Calculated properties

Compound	Symmetry	System	Theory	Result	experiment
orthorhombic KAuSe	Cmcm	-	HSE06	lattice constant a 6.578 Å; lattice constant b 8.136 Å; lattice constant c 7.076 Å; density 5.526 g/cm³; mean distance to the nearest neighbour 2.734 Å; shortest distance between two atoms 2.433 Å	a = 6.494, b = 8.107, c = 6.672 Å (diffraction, on the paper's own axes)
rhombohedral Ta$_3$V$_3$Rh$_2$	R32	neutral vacancy on the Rh sublattice, 32-atom cell, from the pure elements	PET-MAD-S 1.6 (machine-learned potential)	defect formation energy 4.48 eV	-